DFT results

| Compound | Symmetry | Case | Functional | Remark | Result | experimental value |
|---|---|---|---|---|---|---|
| orthorhombic SnSiO₄(1 1 0) | C222₁, #20 | 10.2 Å film | DFT (PBEsol) | - | ionization potential 8.38 eV | - |
| rhombohedral ScAlO₃ | R3c, #161 | - | SevenNet-l3i5 (machine-learned potential) | - | isotropic shear modulus μ (Hill approximation) 95.96 GPa; VRH Young's modulus 245.4 GPa; single-crystal elastic constant C11 356.6 GPa; single-crystal elastic constant C12 164.0 GPa; single-crystal elastic constant C13 102.9 GPa; single-crystal elastic constant C33 254.6 GPa | ScAlO3 (perovskite, Pnma): shear modulus = 140 GPa (isotropic aggregate) |
| trigonal SnSiGe₂ | P3m1, #156 | - | DFT (PBEsol) | - | V/N 24.8 Å³ per atom | - |
| trigonal TiMoC | P3m1, #156 | Mo_Ti⁰ defect, 27-atom cell | DFT (PBE) | - | average DOS within approximately ±0.4 eV of the Fermi level 0.548 states/eV per atom | - |
| tetragonal PbSi₂Ge₃(1 0 0) | I4̄m2, #119 | 4.1 Å film | DFT (PBE) | - | average DOS within approximately ±0.2 eV of the Fermi level 0.544 states/eV per atom | - |
| orthorhombic Fe₃NiP₂(1 0 0) | Pmn2₁, #31 | 7.0 Å film | DFT (PBEsol) | - | vacuum work function 4.80 eV | - |
| hexagonal graphite (C) | - | Si_C defect (site 1 of 2), 1 in 36 | DFT-LDA | doubtful | computed occupied-unoccupied gap 0.213 eV | - |
| orthorhombic PbHfO₃(0 0 1) | Pnma, #62 | 8.7 Å film | MACE-MPA-0 (machine-learned potential) | doubtful | surface energy γ 1.00 J m⁻² | - |
| rutile SnO₂(1 0 0) | - | 12.1 Å film | DFT (r2SCAN) | - | ionization potential 8.43 eV | SnO2 (rutile, P42/mnm): ionisation energy = 8.5 eV |
| MgZn2O3 | P3m1 | neutral O vacancy (site 4 of 6), 36-atom cell, from the pure elements | DFT (PBEsol) | - | E_form 3.85 eV | - |
| In6P3Sb2As | Cm | - | DFT (PBEsol) | doubtful | ΘD (elastic) 226.7 K | - |
| monoclinic HfTa₄C₅(1 0 0) | C2/m, #12 | 9.1 Å film | DFT (PBEsol) | - | mean NN distance 2.107 Å; slab thickness between the outermost nuclei 7.946 Å; shortest nearest-neighbor distance 2.010 Å | - |
| cubic Cu₃AgCl₄ | P4̄3m, #215 | - | revPBE | - | V/N 22.7 Å³ per atom | - |
| monoclinic Ge₄SSe₂Te | Pm, #6 | v_Te⁰ defect, 32-atom cell | rVV10 | - | computed max. energy gap near EF 0.446 eV; computed occupied-unoccupied gap 0.446 eV | - |
| monoclinic ZrWO₄ | Pc, #7 | - | DFT (PBEsol) | - | average distance between Zr and its 7 nearest neighbours 2.149 Å; average distance between W and its 7 nearest neighbours 2.068 Å | - |
| rhombohedral GeSi₂N₄ | R3m, #160 | - | DFT (PBEsol) | - | cell length a 5.580 Å; c lattice constant 13.74 Å | - |
| zinc-blende CdSe | F-43m | (110) surface, 6.4 Å film | hybrid DFT (HSE06) | - | E_vac − E_CBM 3.75 eV | CdSe (P63mc): electron affinity = 4.95 eV (approximate value) |
| rhombohedral Ga₅P₂As₃(112̄0) | R3m, #160 | 7.9 Å film | DFT (PBEsol) | - | E_vac − E_CBM 4.13 eV | - |
| zincblende CdO | - | Hᵢ⁰ defect, 32-atom cell, O-rich | PBE+D3(BJ) | doubtful: it includes the strain energy of another functional's geometry | E_form -0.30 eV | - |
| trigonal ZrSeTe | P3m1, #156 | two-dimensional structure, 3 layers | PBE+D3(BJ) | - | average DOS within approximately ±0.2 eV of the Fermi level 0.251 states/eV per atom | - |
| monoclinic Hf₂SSe₃ | Pm, #6 | two-dimensional structure, 3 layers | r²SCAN+rVV10 | doubtful | ionization potential 6.03 eV | - |
| tetragonal MoGeSi(1 1 0) | I4mm, #107 | 6.9 Å film | DFT (PBEsol) | - | vacuum work function 4.28 eV | - |
| trigonal MnCo₂(0001) | P3̄m1, #164 | 5.9 Å film | DFT (PBEsol) | doubtful: it includes the strain energy of another functional's geometry | surface energy γ 2.55 J m⁻² | - |
| monoclinic GeSiN₂O(0 1 0) | Cc, #9 | 5.7 Å film | DFT (PBE) | - | ionization potential 6.36 eV | - |
| monoclinic HfTiTa₂Si₈ | Pm, #6 | v_Si⁰ defect (site 5 of 8), 24-atom cell, from the pure elements | DFT (PBEsol) | doubtful: it includes the strain energy of another functional's geometry | E_form 0.15 eV | - |
| monoclinic ZrSi₂N₄ | P2₁/m, #11 | - | PET-OMat-S (machine-learned potential) | - | formation energy -1.16 eV/atom | - |
| monoclinic BiSb₃Se₃Te₃ | Cm, #8 | Seᵢ⁰ defect, 30-atom cell, from the pure elements | PBE+D3(BJ) | - | E_form 1.45 eV | - |
| wurtzite GaN(101̄0) | - | 5.6 Å film | DFT (PBE) | - | E_vac − E_CBM 3.91 eV | electron affinity = 4.06 eV ((10-10) face, scanning tunnelling spectroscopy in vacuum) |
| rhombohedral PbCdS₂(112̄0) | R3̄m, #166 | 6.0 Å film | DFT (PBEsol) | - | E_vac − E_CBM 4.20 eV | - |
| hexagonal In | P6₃/mmc, #194 | - | PBE+rVV10L | - | average DOS within approximately ±0.2 eV of the Fermi level 0.451 states/eV per atom; mean Fermi speed 10.58 10⁵ m/s | - |
| zinc-blende InSb | F-43m | - | r²SCAN+rVV10 | - | V/N 34.8 Å³ per atom | volume = 33.98 Å³/atom (diffraction) |
| tetragonal CePt₂Si₂(1 0 0) | P4/nmm, #129 | 6.3 Å film | DFT (PBEsol) | - | surface energy γ 1.64 J m⁻² | - |